Computed values

Q: What does N12-SX give for CdHg3Mg4S2Se6 (space group Cm) (uniaxial strain ∥ [010]: -1%)?
A: The computed minimum direct band gap is 1.171 eV.

Task: estimate the r²SCAN result for CsK2TlCl4 (space group P2/m) ((010) biaxial strain, ε = +1%).
Answer: effective mass of electrons 0.72 mₑ

Task: estimate the r²SCAN result for PtTi (space group P4/mmm).
Answer: average volume per atom 15 Å³ per atom
When PtTi (Pm-3m) is measured, the volume is 16.26 Å³/atom (diffraction).

Task: estimate the r²SCAN result for Ni2BC (space group P-1) (remark: doubtful).
Answer: energy relative to the ordered Amm2 structure -4.779 meV per atom